Simulation summary

Calculations on Ag₁₅CuCd₈Ge₈OSe₃₁ (space group P1, No. 1) with HSEsol yield a volume of 25.1 Å³/atom. Calculations on Li2SO4 (space group Fd-3m) with r2SCAN meta-GGA yield a volume of 8.8 Å³/atom. When Li2SO4 (P21/c) is measured, the volume is 11.70 Å³/atom (diffraction). Calculations on HgCdZn(SH)S₂Cl (space group P3m1, No. 156) with HSE06+D3 yield a volume of 20.5 Å³/atom. With HSE06+D3, we obtain for RbNaLiAlAs₂ (space group Pbcm, No. 57) a volume of 21.9 Å³/atom. Calculations on YBiAl2O6 (space group Pmc21) with r2SCAN meta-GGA yield a volume of 10.5 Å³/atom. With r2SCAN meta-GGA, we obtain for beta-NaVO₃ a volume of 14.4 Å³/atom. When it is measured, the volume is 13.85 Å³/atom (diffraction). Calculations on the cadmium tin selenide CdSnSe₂ (space group R3̄m, No. 166) with r2SCAN meta-GGA yield a volume of 25.2 Å³/atom. Calculations on the copper sulfide Cu₃S₂ (space group Ia3̄, No. 206) with r2SCAN meta-GGA yield a volume of 15.6 Å³/atom. With r2SCAN meta-GGA, we obtain for the zirconium oxide Zr₂O (space group P3̄m1, No. 164) (nonmagnetic calculation) a volume of 16.1 Å³/atom. With r2SCAN meta-GGA, we obtain for intermetallic Zr₂TaRe₃ (space group R3̄m, No. 166) a volume of 18.0 Å³/atom. Calculations on 3R-AgScO₂ with r2SCAN meta-GGA yield a volume of 13.8 Å³/atom. Calculations on the rhodium titanium telluride Rh₄Ti₃Te₄ (space group I4̄2m, No. 121) with r²SCAN+rVV10 yield a volume of 20.4 Å³/atom. With r2SCAN meta-GGA, we obtain for the magnesium gold iodide MgAu₂I₄ (space group P2/m, No. 10) a volume of 38.0 Å³/atom. With r2SCAN meta-GGA, we obtain for Ti₃C₂Sb₂ (space group R3̄m, No. 166) a volume of 16.4 Å³/atom. Calculations on the scandium zirconium carbide Sc₃Zr₇C₉ (space group P1, No. 1) with r2SCAN meta-GGA yield a volume of 13.8 Å³/atom. With r²SCAN+rVV10, we obtain for RbNbSe2 (space group P21/m) a volume of 24.3 Å³/atom.